GGA-PBEsol gives TaWCo6 [P-6m2] (+0.75% biaxial strain in the (11-20) plane) an atomic volume of 11.4 Å³ per atom.
vdW-DF-cx predicts that Sn4S3Te5 [Pm] has a mean density of states in a window of roughly ±0.4 eV centred on E_F of 0.333 states/eV per atom.
PET-OMat-S (machine-learned potential) gives Cd2Zn2S3Se [P3m1] an elastic constant C44 of 20.37 GPa, a VRH Poisson's ratio of 0.322, a speed of sound (longitudinal, polycrystalline) of 4.289 km/s, a transverse acoustic velocity v_T in polycrystalline form of 2.198 km/s and an elastic Debye temperature θ_D of 254.3 K.
GGA-PBEsol predicts that LuScMn4O8 [C2/m] (remark: not the ground state) has a theoretical E_gap of 0.00 eV.
GGA-PBE gives cubic LaAlO3 [Pm-3m] (-2% biaxial strain in the (111) plane) a theoretical direct gap E_g,dir of 3.411 eV. Experimentally, unstrained LaAlO3 (perovskite, R-3c) has a band gap of 5.6 eV.
r²SCAN gives LaHg2 [P6/mmm] a lowest zone-centre optic mode frequency (negative when imaginary) of 45.34 cm-1.
GGA-PBE gives Cs2VPbCl6 [Fm-3m] (on the lattice of Cs2VPbBr6) a total magnetic moment per atom of 0.30 μ_B/atom.
MACE-MPA-0 (machine-learned potential) gives Li2AuP [P63/mmc] (+2.4% biaxial strain in the (0001) plane, other dimensions held) (remark: without LO-TO splitting) a highest-frequency Γ mode without LO–TO splitting of 387 cm-1.
GGA-PBE predicts that HfS2 (hafnium disulfide) [Fd-3m] (+2% biaxial strain in the (111) plane, other dimensions held) has an electron band mass of 0.35 m_e.
GGA-PBE gives a sheet of BiSbSe3 a formation energy per atom of -0.32 eV per atom.
GGA-PBE gives HfWO4 [P4/mmm] a mean density of states in a window of roughly ±0.2 eV centred on E_F of 0.776 states/eV per atom.
rev-vdW-DF2 predicts that TaMo3S8 [Imm2] (-0.75% biaxial strain in the (010) plane) has a mean density of states in a window of roughly ±0.4 eV centred on E_F of 0.283 states/eV per atom, a strain energy per atom of 1.898 meV/atom and an average in-plane stress (tensile positive) of -2.033 GPa.
GGA-PBEsol predicts that SiGe [I-4m2] (-1.6% biaxial strain in the (001) plane) (remark: without LO-TO splitting) has a highest-frequency Γ mode without LO–TO splitting of 481 cm-1. Experimentally, Si0.5Ge0.5 (diamond-type random alloy, Fd-3m) has a highest zone-centre phonon of 490 cm⁻¹ (film, 300 K, Raman scattering).
SevenNet-l3i5 (machine-learned potential) predicts that HfWSiPd [Pmmm] (at 10 GPa) (remark: doubtful: it relaxed to a cell whose proportions differ from the given one's by over 8%) has an atomic volume of 15.2 Å³ per atom.
GGA-PBEsol predicts that ZrGe2SiO8 [C2] has a minimum first-shell distance around Ge of 1.737 Å and a distance from Ge to its farthest first-shell neighbor of 1.751 Å.
r²SCAN predicts that zinc-blende hafnium carbide has a formation energy per atom of -0.50 eV per atom. As measured, HfC (Fm-3m) has a formation enthalpy of -230.1 kJ/mol (298 K).
HSE06@PBE gives wurtzite BAs [P63mc] (-1% biaxial strain in the (0001) plane) a theoretical E_gap of 1.86 eV. Measurements on unstrained BAs (F-43m) find a band gap of 1.8 eV (approximate value).
DFT-LDA gives Ta2NbW2C5 [C2/m] an atomic volume of 10.5 Å³ per atom.
DFT-LDA predicts that Li4Co3NiO8 [R-3m] has a total magnetic moment per atom of 0.06 μ_B/atom.
HSE predicts that tetragonal TlS [I4/mcm] (on the lattice of TlSe) has a theoretical E_gap of 1.26 eV. When unstrained TlS (I4/mcm) is measured, the band gap is 0.94 eV (thermal gap from electrical transport).
rev-vdW-DF2 gives ZrMo5N6 [C2/m] a mean density of states in a window of roughly ±0.4 eV centred on E_F of 0.391 states/eV per atom.
r²SCAN predicts that SrTl [Pm-3m] (+2.4% biaxial strain in the (001) plane) has a mean density of states in a window of roughly ±0.2 eV centred on E_F of 0.534 states/eV per atom, a ⟨v_F⟩ of 8.557 10⁵ m/s and an average in-plane stress (tensile positive) of 1.143 GPa.
MACE-MPA-0 (machine-learned potential) gives BaCdSn2O6 [R3] a bulk modulus B of 96 GPa.
r²SCAN gives fcc titanium an atomic volume of 17.4 Å³ per atom. In the lab, Ti (P63/mmc) shows a volume of 17.66 Å³/atom (diffraction).